Calculated properties

## ScAlO₃ (Cm)
MACE-MPA-0 (machine-learned potential) results
bulk modulus: 158 GPa
expt.: ScAlO3 (orthorhombic perovskite, Pnma): bulk modulus = 218 GPa (298 K)

## Ir₂PtNiSi₄ (Pm), -2.4% (100) biaxial strain, out-of-plane dimension fixed
BLYP results
DOS within ~0.2 eV of EF: 0.247 states/eV per atom

## Ba2ZrPbO6 (P4/mmm)
r²SCAN results
CBM effective mass: 0.22 m_e

## BiTeBr (Pnma)
LDA (VWN) results
theoretical band gap: 1.13 eV
expt.: BiTeBr (CdI2 type): band gap = 0.6 eV (approximate)

## Ni₃Fe (Pmmn), (001)-plane biaxial strain: +3%
PET-OMat-S (machine-learned potential) results
mean atomic volume: 11.4 Å³ per atom
expt.: unstrained Ni3Fe (Pm-3m): volume = 11.14 Å³/atom (diffraction)

## Fe4SbB3O10 (Cm)
PBE+U results
a-axis lattice constant: 7.886 Å
unit-cell parameter b: 15.79 Å
lattice parameter c: 3.458 Å
conventional unit cell angle β: 103.9 degrees

## cubic PbZrO₃ (Pm3̄m), P = 6 GPa
HSE06@PBE results
theoretical minimum direct energy gap: 3.493 eV

## SrPd (Cmcm)
GGA-PBE results
DOS within ~0.2 eV of EF: 0.293 states/eV per atom
Drude ħω_p (rms average over x, y and z): 2.166 eV
ρ0λ averaged over transport directions: 48.51 10⁻¹⁶ Ω m²

## MgSnO₃ (C2/m)
GGA-PBE results
average of the 4 shortest interatomic distances from the Mg site: 1.985 Å

## β-Ga₂O₃
LAK results
remark: doubtful: it includes the strain energy of another functional's geometry
ΔEf: -2.21 eV per atom
expt.: formation enthalpy = -1080 kJ/mol (298 K)

## MgCr₂Te₄ (Fd3̄m), P = 5 GPa
CHGNet 0.3.0 (machine-learned potential) results
vL (polycrystal): 4.482 km/s
isotropic aggregate VS: 0.713 km/s
Debye temperature from elastic wave velocities: 81.99 K

## TiVCSn (P3m1), P = 12 GPa
GGA-PBE results
net spin moment: 0.09 Bohr magnetons per atom